{"compound": "CuMg2", "space_group": "Fddd", "system": "with a the shortest axis and c the longest", "method": "RPBE", "a [Å]": 5.341, "lattice parameter b [Å]": 9.1484, "cell length c [Å]": 18.5497, "experiment": "a = 5.29, c = 18.33 Å (on the paper's own axes)"}
{"compound": "boron-doped Al0.67Sc0.33N, hexagonal BN-like polymorph with planarity enforced, 8.33% cation-site doping", "system": "clamped to the wurtzite phase's (0001) plane at -3% biaxial strain, one quasi-random Al28Sc16B4N48 cell", "method": "LDA", "remark": "not checked against measurements", "lattice constant a [Å]": 3.132, "cell length c [Å]": 4.706}
{"compound": "polar Pca2₁ ZrO2 with cation-site fractions of 3.12% Ga and 3.12% Nb", "system": "stress-free, one quasi-random Zr30GaNbO64 cell", "method": "LDA", "remark": "not checked against measurements", "lattice constant a [Å]": 5.211, "lattice constant b [Å]": 5.004, "cell length c [Å]": 5.022}
{"compound": "polar orthorhombic (Pca21) Hf0.5Zr0.5O2 with Zn on 3.12% of the cation sites and compensating vacancies on 1.56% of the O sites", "system": "(001) film at 0% biaxial strain, one quasi-random Zr16Hf15ZnO63 cell", "method": "r²SCAN", "remark": "not checked against measurements", "lattice constant a [Å]": 5.260, "lattice constant b [Å]": 5.049, "cell length c [Å]": 5.090}
{"compound": "wurtzite GaN with Y on 8.33% of the cation sites", "system": "(0001) film at 0% biaxial strain, one quasi-random Ga44Y4N48 cell", "method": "r²SCAN", "remark": "not checked against measurements", "lattice constant a [Å]": 3.239, "cell length c [Å]": 5.221}
{"compound": "Os", "space_group": "P63/mmc", "method": "r²SCAN", "a [Å]": 2.740, "cell length c [Å]": 4.322, "experiment": "a = 2.74, c = 4.33 Å (hexagonal)"}
{"compound": "rock salt Al0.67Sc0.33N with Ca on 2.08% of the cation sites and Hf on 2.08% of the cation sites", "system": "stress-free, one quasi-random Al30Sc16HfCaN48 cell", "method": "LDA", "remark": "not checked against measurements", "lattice constant a [Å]": 4.206}
{"compound": "zinc blende AlN with Dy on 16.7% of the cation sites", "system": "stress-free, one quasi-random Al40Dy8N48 cell", "method": "GGA-PBEsol", "remark": "not checked against measurements", "lattice constant a [Å]": 4.516}
{"compound": "GaN (wurtzite), Ca content 25% and Ta content 12.5% of cation sites", "system": "stress-free, one quasi-random Ga30Ca12Ta6N48 cell", "method": "LDA", "remark": "not checked against measurements", "lattice constant a [Å]": 3.326, "cell length c [Å]": 5.338}
{"compound": "rutile TiO2", "system": "(111) film clamped to the lattice of IrO2, space group Cm, the ideal rutile cell's axes a ≤ b", "method": "LDA", "remark": "not checked against measurements; its symmetry isn't settled", "a [Å]": 4.514, "lattice parameter b [Å]": 4.514, "unit-cell dimension c [Å]": 2.956, "formula-unit volume [Å^3]": 30.10, "largest departure of a unit-cell angle from 90° [deg]": 1.9}
{"compound": "Pd2B", "space_group": "Pnnm", "method": "r²SCAN", "a [Å]": 4.7089, "lattice parameter b [Å]": 5.1364, "cell length c [Å]": 3.1474, "experiment": "a = 4.692, b = 5.127, c = 3.11 Å (diffraction, on the paper's own axes)"}
{"compound": "strontium-doped wurtzite ZnO (25% of cation sites)", "system": "stress-free, one quasi-random Zn36Sr12O48 cell", "method": "LDA", "remark": "not checked against measurements", "lattice constant a [Å]": 3.354, "cell length c [Å]": 5.294}
{"compound": "ZnNiLa", "space_group": "P-62m", "method": "r²SCAN", "a [Å]": 7.245, "cell length c [Å]": 3.908, "experiment": "a = 7.285, c = 3.938 Å (single crystal, single-crystal diffraction)"}
{"compound": "zinc blende GaN with Sr on 16.7% of the cation sites and Zr on 16.7% of the cation sites", "system": "stress-free, one quasi-random Ga32Sr8Zr8N48 cell", "method": "r2SCAN+rVV10", "remark": "not checked against measurements", "lattice constant a [Å]": 4.736}
{"compound": "zinc blende Al0.83Sc0.17N with Gd on 16.7% of the cation sites", "system": "stress-free, one quasi-random Al32Sc8Gd8N48 cell", "method": "GGA-PBEsol", "remark": "not checked against measurements", "lattice constant a [Å]": 4.604}
{"compound": "yttrium-doped wurtzite Al0.75Sc0.25N (16.7% of cation sites)", "system": "(0001) film at +1% biaxial strain, one quasi-random Al28Sc12Y8N48 cell", "method": "GGA-PBEsol", "remark": "not checked against measurements", "lattice constant a [Å]": 3.392, "cell length c [Å]": 4.950}